Calculated properties

formula & symmetry & system & theory & remark & result & experimental value \\
\hline
InAlSb2 & P-4m2 & - & DFT-r2SCAN & without LO-TO splitting & highest zone-center phonon frequency 312 cm-1 & - \\
B2 CoAl & Pm$\bar{3}$m, cubic & - & DFT-PBE & without LO-TO splitting & highest zone-center phonon frequency 327 cm-1 & - \\
Cd2Sn2S3Te & Pmmm & at 1 GPa & DFT-PBE & - & density of states within about 0.2 eV of the Fermi level 0.200 states/eV per atom & - \\
WTiO$_5$ & Pmn2$_1$, orthorhombic & - & PET-OMat-S (machine-learned potential) & - & elastic Debye temperature 464.9 K & - \\
Ni$_4$WNb$_3$Si$_4$ & Pm, monoclinic & -2.4% biaxial strain in the (001) plane & DFT-PBE & - & density of states within about 0.4 eV of the Fermi level 0.581 states/eV per atom & - \\
In$_2$NP & P$\bar{6}$m2, hexagonal & - & PBE+D3(BJ) & - & density 5.403 g/cm³; mean distance to the nearest neighbour 2.330 Å; lattice constant a 4.035 Å; lattice constant c 5.986 Å; mean distance from the In site to its 3 nearest neighbours 2.330 Å & - \\
NbTaLi$_2$O$_6$ & C2, monoclinic & +3% uniaxial strain along [001] & PW91 & doubtful & hole mass (harmonic mean over directions) 1.614 m_e & - \\
Mo$_6$WC$_7$ & Cm, monoclinic & - & PET-OMat-S (machine-learned potential) & - & formation energy -0.21 eV/atom & - \\
ScAl3O6 & P-3m1 & at 4 GPa & rigid-ion Morse (force field) & - & volume 9.4 Å³/atom & - \\
AlBN$_2$ & P3m1, trigonal & -0.8% biaxial strain in the (0001) plane & DFT-PBEsol & without LO-TO splitting & highest zone-center phonon frequency 1022 cm-1 & - \\
ZnAu$_3$ & R$\bar{3}$m, rhombohedral & - & PET-OMat-S (machine-learned potential) & - & volume 17.3 Å³/atom & ZnAu3 (Cmce): volume = 16.26 Å³/atom (diffraction) \\
V$_2$MnLi$_2$O$_7$ & Cmcm, orthorhombic & - & PBE+U & - & lattice constant a 17.70 Å; lattice constant b 5.191 Å; lattice constant c 5.347 Å & - \\
Sb$_3$Se$_2$ & P$\bar{4}$2$_1$m, tetragonal & on the lattice of Au3Se2 & DFT-PBEsol & - & density of states within about 0.2 eV of the Fermi level 0.341 states/eV per atom & - \\
GeSnSTe & P4/mmm, tetragonal & at 8 GPa & DFT-r2SCAN & - & lattice constant a 4.080 Å; lattice constant c 5.622 Å; density 6.227 g/cm³; mean distance to the nearest neighbour 2.811 Å; shortest distance from Sn to its first shell of neighbours 2.811 Å; longest distance from Sn to its first shell of neighbours 2.885 Å & - \\
ordered Sn$_{0.3125}$Ge$_{0.6875}$ & Pm, monoclinic & +1.6% biaxial strain in the (001) plane & GFN1-xTB (tight binding) & - & energy relative to the unstrained cell 4.016 meV/atom; mean in-plane stress, positive in tension 1.484 GPa & - \\
Cu2GaBS4 & I-4 & - & PET-MAD-S 1.6 (machine-learned potential) & - & shear modulus (Hill average) 46.60 GPa; Young's modulus (Hill average) 119.7 GPa; elastic constant C11 132.1 GPa; elastic constant C12 71.17 GPa; elastic constant C13 73.54 GPa; elastic constant C33 133.3 GPa & - \\
CaCO3 & Pnma & +1.6% biaxial strain in the (001) plane, other dimensions held & DFT (LDA) & - & calculated smallest direct gap 4.704 eV & - \\
Cd$_2$SnSe$_2$Te & P3m1, trigonal & at 6 GPa & DFT-PBEsol & - & density of states within about 0.2 eV of the Fermi level 0.155 states/eV per atom & - \\
Hf6CoBi2 & P-62m & +3% biaxial strain in the (0001) plane & DFT-PBEsol & - & density of states within about 0.2 eV of the Fermi level 0.652 states/eV per atom; energy relative to the unstrained cell 21.00 meV/atom; mean in-plane stress, positive in tension 4.823 GPa & - \\
Fe$_3$MnN & P4/mmm, tetragonal & +2.25% shear strain between [001] and [110] & MACE-MPA-0 (machine-learned potential) & - & energy relative to the unstrained cell 1.675 meV/atom; shear stress 2.243 GPa & - \\
TiTa & Cmmm & -0.5% biaxial strain in the (010) plane & DFT-PBEsol & - & volume 17.0 Å³/atom & - \\
Hg2AsF & P-6m2 & +1.5% biaxial strain in the (0001) plane, other dimensions held & PBE+D3(BJ) & - & density of states within about 0.2 eV of the Fermi level 0.282 states/eV per atom; mean Fermi velocity 5.714 10⁵ m/s & - \\
ordered HfS$_{1.5}$Se$_{0.5}$ & P3m1, trigonal & - & optB88-vdW & - & hole mass (harmonic mean over directions) 0.299 m_e & - \\
yttrium niobate & P$\bar{4}$m2, tetragonal & at 3 GPa & DFT (LDA) & - & volume 10.7 Å³/atom & YNbO4 (C2/c) at ambient pressure: volume = 12.36 Å³/atom (diffraction) \\
CoCuLi$_4$O$_4$ & P2/m, monoclinic & +1% biaxial strain in the (001) plane & DFT-PBE & - & lattice constant a 5.336 Å; lattice constant b 2.840 Å; lattice constant c 6.641 Å; density 3.676 g/cm³; mean distance to the nearest neighbour 1.952 Å; shortest distance from Co to its first shell of neighbours 1.905 Å & - \\
SnMgSSe & P$\bar{6}$m2, hexagonal & at 1.5 GPa & DFT-r2SCAN & - & calculated band gap 0.43 eV & - \\
hexagonal diamond Si & P63/mmc & - & DFT-PBEsol & - & bulk modulus 94 GPa & Si (cubic): bulk modulus = 97.8 GPa (single crystal, 293 K, from single-crystal elastic constants) \\
GaLi$_5$N$_2$Te & P4/mmm, tetragonal & - & DFT (LDA) & doubtful & mean electron effective mass 0.20 m_e & - \\
VPb2 & P6222 & - & optB86b-vdW & doubtful: it includes the strain energy of another functional's geometry & formation energy 0.55 eV/atom & - \\
ordered AgCl$_{0.6}$I$_{0.4}$ & Immm, orthorhombic & +1% biaxial strain in the (001) plane & DFT-PBE & - & mean electron effective mass 0.21 m_e & - \\
Hf$_2$SrBaO$_6$ & Fm$\bar{3}$m, cubic & - & DFT-PBE & doubtful: it includes the strain energy of another functional's geometry & formation energy -3.37 eV/atom & - \\
Ge$_2$N$_2$O & Cmc2$_1$, orthorhombic & +1% biaxial strain in the (001) plane & DFT-PBEsol & - & longest distance from O to its first shell of neighbours 1.771 Å; strain normal to the (001) plane -0.211 % & - \\